Calculated properties

[DFT-PBEsol] fluorite-type PtGa2 (Fm-3m), -1% uniaxial strain along [001]: wavenumber of the lowest-lying optical phonon at the Brillouin zone centre (negative if imaginary) = 165.5 cm-1, ab-plane electron-phonon resistivity at room temperature = 11.08 micro-ohm cm, c-axis ρe-ph at room temperature = 11.62 micro-ohm cm, dimensionless electron–phonon coupling λel-ph = 0.674, electronic mean free path ℓ at room temperature = 7.661 nm; vs experiment: unstrained PtGa2 (Fm-3m): resistivity = 19.05 μΩ cm (single crystal, 293 K, four-probe)
[PET-MAD-S 1.6 (machine-learned potential)] C1 Ga2 N1 V4 (P-3m1): single-crystal elastic constant C44 = 152.9 GPa, Hill-averaged Poisson ratio = 0.229, polycrystalline longitudinal elastic wave velocity vl = 6.788 km s⁻¹, speed of sound (shear waves, polycrystal) = 4.026 km s⁻¹, Debye temperature from elastic constants = 586.4 K
[WC] In3Pb (Pm-3m): volume = 26.8 Å³/atom
[DFT-PBEsol] Co2 Ir1 Zn1 (P4/mmm): calculated band gap = 0.00 eV